| compound | symmetry | case | functional | volume [Å³ per atom] | measured |
|---|---|---|---|---|---|
| K4CaZnTe4 | I222 | - | r2SCAN | 39.0 | - |
| Cs4PdAu2H12 | P4/mmm | - | r2SCAN+rVV10 | 18.6 | - |
| Li3Be2I7 | C2/m | - | r2SCAN+rVV10 | 30.7 | - |
| Mg6CuPb2 | P-62m | - | r2SCAN | 22.0 | - |
| Ba2Ca2As | C2/m | - | r2SCAN | 46.5 | - |
| I-copper(I) tetrathiomolybdate | I-42m | - | r2SCAN+rVV10 | 20.8 | - |
| Cs2HgPdBr6 | I4/mmm | - | r2SCAN+rVV10 | 33.2 | - |
| CoVO3 | P-1 | - | r2SCAN+U | 10.1 | - |
| mercury titanate | R-3c | - | r2SCAN+rVV10 | 11.3 | - |
| Li2WO3(TeO3) | P31c | - | r2SCAN+rVV10 | 12.1 | Li2WO3(TeO3) (P21/c): volume = 12.21 Å³/atom (293 K, diffraction) |
| TlAlS2 | I-4m2 | - | r2SCAN+rVV10 | 22.8 | - |
| NiBi6Br | C2/m | no spin | r2SCAN+rVV10 | 31.2 | - |
| mercuric tungstate | C2/c | - | r2SCAN | 13.7 | volume = 13.47 Å³/atom (295 K, diffraction) |
| GdCo12B6 | R-3m | - | r2SCAN | 9.8 | - |
| La3MnAlS7 | P63 | - | r2SCAN | 23.0 | - |
| SrLa3SbSe3 | Pm-3m | - | r2SCAN+rVV10 | 30.4 | - |
| Ba3O2(CN2) | P-3m1 | - | HSE06+D3 | 19.8 | - |
| BiTh2N2 | I4/mmm | - | r2SCAN | 23.4 | volume = 22.62 Å³/atom (diffraction) |
| LiPbBiF8 | I-4 | - | r2SCAN | 13.4 | - |
| GaNH2 | P-3m1 | - | r2SCAN+D4 | 10.5 | - |
| Hg4Zn2N | P-3m1 | - | r2SCAN | 19.0 | - |
| chalcopyrite CGSe | - | - | HSE06 | 22.2 | volume = 21.76 Å³/atom (293 K, diffraction) |
| CsOs2B2 | I4/mmm | - | r2SCAN | 20.9 | - |
| (NO2)BF4 | I-4 | - | optB86b-vdW | 14.3 | (NO2)BF4 (P21/c): volume = 12.36 Å³/atom (100 K, diffraction) |
| Cu2ZrSI4 | I4/m | - | r2SCAN+rVV10 | 29.2 | - |
| Ba2Cd3Sb4 | C222 | - | r2SCAN | 32.5 | - |
| NaPS2 | P21/m | - | HSE06+D3 | 22.4 | - |
| Fe4ZnB4 | Pmmn | - | r2SCAN | 8.7 | - |
| Cs2YInF6 | Fm-3m | - | r2SCAN | 22.0 | - |
| Na2Mg3Cl8 | R-3m | - | r2SCAN | 23.4 | - |
| Bi2SnSe4 | R3m | - | r2SCAN | 30.6 | - |
| CsTlF3 | Fm-3m | - | r2SCAN+rVV10 | 21.4 | - |